crystal	symmetry	case	lab value	functional	remark	result
CSi₅N₈	R-3m	-	-	MACE-MPA-0 (machine-learned potential)	-	lowest ω_opt(Γ) (< 0 if imaginary) -700.6 cm⁻¹
PdNiGe₂	Pmn2₁	+1% [001] uniaxial strain	-	DFT-PBE	-	mean atomic volume 15.3 Å^3/atom
SnSSe	C2/m	-1% [010] uniaxial strain	-	PBE+D3(BJ)	-	mean atomic volume 24.1 Å^3/atom
Cs2AgTaS4	Fddd	-	-	DFT-r2SCAN	-	directionally averaged hole effective mass (harmonic mean) 1.717 mₑ
Ba₂SnTiO₆	P4mm	relaxed from Pm	-	DFT (LDA)	doubtful: it includes the strain energy of another functional's geometry	E_f -3.02 eV per atom
K₂TaNbO₆	Fm-3m	-	-	DFT-PBEsol	doubtful	directionally averaged hole effective mass (harmonic mean) 1.451 mₑ
Li₄YTaO₆	C2	-	-	DFT-PBE	-	directionally averaged hole effective mass (harmonic mean) 1.786 mₑ
MnFeTe₂	P-3m1	-1% [0001] uniaxial strain	-	DFT-PBE	-	magnetic moment 1.24 μB/atom
CoPtNi2	P2/m	-	-	r²SCAN+rVV10	-	theoretical energy gap 0.00 eV
NiO	P4/nmm	-	-	rVV10	-	magnetic moment 0.16 μB/atom
A15 Nb₃Ir	-	-	-	DFT-PBEsol	doubtful: the k-mesh, or the interpolation on it, may be too coarse	electronic DOS in a window of about ±0.2 eV centered on the Fermi energy 0.654 states/eV per atom
NbWMo₂Se₈	Pmm2	(010) in-plane biaxial strain of +1.5%	-	DFT-r2SCAN	doubtful	electronic DOS in a window of about ±0.4 eV centered on the Fermi energy 0.258 states/eV per atom
WNi₂Cu	Fm-3m	-	-	EAM (force field)	-	Hill-averaged shear modulus G_H 37.84 GPa; VRH Young's modulus 105.4 GPa; second-order elastic constant C11 170.4 GPa; second-order elastic constant C12 161.0 GPa; second-order elastic constant C44 104.5 GPa; ν_H 0.393
layered hexagonal AlN	P6₃/mmc	(10-10) in-plane biaxial strain of +1.5%	unstrained AlN (P63mc): volume 10.43 Å³/atom (diffraction)	SevenNet-l3i5 (machine-learned potential)	-	mean atomic volume 10.0 Å^3/atom
CuSn	P6/mmm	(0001) in-plane biaxial strain of -1.2%	unstrained CuSn (P63/mmc): volume 19.33 Å³/atom (diffraction)	DFT-PBEsol	-	mean atomic volume 18.7 Å^3/atom
Ta	Fm-3m	-	-	AM05	-	electronic DOS in a window of about ±0.2 eV centered on the Fermi energy 1.198 states/eV per atom; average Fermi velocity 5.716 10⁵ m/s
rhombohedral graphite (C)	-	(0001) in-plane biaxial strain of -1%	-	r²SCAN+rVV10	-	relative change in the (0001) interplanar spacing -0.247 %
BaSrHfTiO₆	P4/nmm	-	-	DFT-PBE	-	E_f -3.23 eV per atom
LuBiAl₂O₆	P4/mmm	under 2.5 GPa pressure	-	MACE-MPA-0 (machine-learned potential)	-	mean atomic volume 10.3 Å^3/atom
Ba₂TiZrO₆	Fm-3m	-	-	MACE-MPA-0+D3(BJ) (machine-learned potential)	-	E_f -3.39 eV per atom
Ni₂Ga₃	P-3m1	-	-	DFT-PBE	-	c-axis resistivity scaling figure of merit (ρ_0λ) 18.46 10⁻¹⁶ Ω m²
NiV₂	Fm-3m	-	-	PET-OMat-S (machine-learned potential)	without LO-TO splitting	maximum zone-center phonon frequency (no LO-TO splitting) 226 cm⁻¹
TiZr₃O₈	Pmm2	-	-	DFT (LDA)	-	mean atomic volume 10.5 Å^3/atom
AlS	P6₃mc	same cell size and shape as GaS	-	r²SCAN+D3(BJ)-ATM	-	directionally averaged hole effective mass (harmonic mean) 0.650 mₑ